First-principles data

At the DFT-PBEsol level, ordered Mg$_{0.5}$Cd$_{0.25}$Zn$_{0.25}$O in Pm shows a bulk modulus of 120 GPa.
At the PBE+D3(BJ) level, 1T-Se$_2$Sn (ε_[1-100] = -1%, uniaxial) shows a lowest optical phonon at the zone centre (negative if imaginary) of 122.6 cm⁻¹.
According to DFT-PBEsol, pyrochlore Cd$_2$O$_7$Sb$_2$ has a shear modulus (Hill average) of 85.69 GPa, a Young's modulus (Hill average) of 220.0 GPa, an elastic constant C11 of 277.9 GPa, an elastic constant C12 of 115.3 GPa and an elastic constant C44 of 88.76 GPa.
At the DFT-PBEsol level, Au$_2$CoNiSn$_4$ in C2/m (biaxially strained by -4.5% in the (001) plane) shows a volume of 18.5 Å³ per atom.
According to MACE-MPA-0 (machine-learned potential), Ba$_2$NbO$_6$V in P4/mmm (ε_[001] = +0.75%, uniaxial) has a volume of 14.1 Å³ per atom.
According to DFT-PBE, Ho5Ni2In4 in Pbam has a formation energy of -0.53 eV per atom.
At the PBE+D3(BJ) level, Hf2ZrS5Te in P3m1 (+0.8% biaxial strain in the (0001) plane) shows a density of states within about 0.2 eV of the Fermi level of 0.154 states/eV per atom, an energy relative to the unstrained cell of 1.209 meV/atom and a mean in-plane stress, positive in tension of 1.036 GPa.
At the GFN1-xTB (tight binding) level, C$_3$Ge$_2$NbSi$_4$ in P3m1 (at 12 GPa) shows a density of states within about 0.2 eV of the Fermi level of 0.464 states/eV per atom.
At the DFT (LDA) level, V4S3Se3Te2 in Pm (remark: doubtful: it includes the strain energy of another functional's geometry) shows a formation energy of -0.77 eV per atom.
At the DFT-PBEsol level, HfO$_6$SnSr$_2$ in P4/mmm (at 4 GPa) shows a calculated smallest direct gap of 3.329 eV.
At the HSE06@PBE level, Cd$_2$MgO$_6$Zn$_3$ in R3 shows a calculated smallest direct gap of 2.147 eV.
At the DFT-PBE level, O$_8$Si$_3$Ti in R3m (ε_[1-100] = -3%, uniaxial) shows a calculated smallest direct gap of 4.277 eV.
At the DFT-PBEsol level, AlN$_3$ScY in P3m1 shows a shear modulus (Hill average) of 122.8 GPa, a Young's modulus (Hill average) of 306.5 GPa, an elastic constant C11 of 372.0 GPa, an elastic constant C12 of 131.2 GPa and an elastic constant C13 of 97.92 GPa.
According to rev-vdW-DF2, ordered In$_{0.75}$Ga$_{0.25}$As in R3m (ε_[0001] = +1.2%, uniaxial) has a volume of 28.5 Å³ per atom.
According to PBE0@PBE, o-HfO$_2$ in Pca2$_1$ (sheared by +4.5% between the [100] and [010] axes) has a calculated smallest direct gap of 7.256 eV. Experiment gives unstrained HfO2 (monoclinic, P21/c) a smallest direct gap of 5.61 eV (powder, 300 K, diffuse reflectance).
At the MACE-MPA-0 (machine-learned potential) level, N$_2$NbSY in P-6m2 (+1% strain along [0001], no Poisson relaxation) shows a lowest optical phonon at the zone centre (negative if imaginary) of 56.56 cm⁻¹.
At the DFT-r2SCAN level, BaO$_3$P in P2$_1$/c shows a hole mass (harmonic mean over directions) of 3.026 m_e.
According to revPBE, La2ScAlO6 in C2/m has a calculated smallest direct gap of 4.121 eV.
At the DFT-PBEsol level, K2PO3F in Pnma shows a volume of 16.2 Å³ per atom. In experiments on it, the volume is 16.29 Å³/atom (diffraction).
According to DFT-r2SCAN, In3Te2S in I4/mmm (at 3 GPa) has a change in volume of -5.306 %.
At the DFT (LDA) level, Ni3Si in Pm-3m (on the lattice of Ni3Ge) (remark: doubtful) shows a density of states within about 0.2 eV of the Fermi level of 0.454 states/eV per atom.
At the PBE+D3(BJ) level, SSe$_2$ in C2 (biaxially strained by -3% in the (001) plane) shows a longest distance from Se to its first shell of neighbours of 2.450 Å and a strain normal to the (001) plane of 1.518 %.
At the AM05 level, 2H-Ge (ε_[11-20] = +2.4%, uniaxial) shows an energy relative to the unstrained cell of 4.562 meV/atom and a uniaxial stress, positive in tension of 2.641 GPa.
At the DFT-PBEsol level, AlBN$_2$ in Cm (biaxially strained by +1.6% in the (100) plane) shows a lowest optical phonon at the zone centre (negative if imaginary) of 246.8 cm⁻¹ and a mean electronic relative permittivity of 5.058.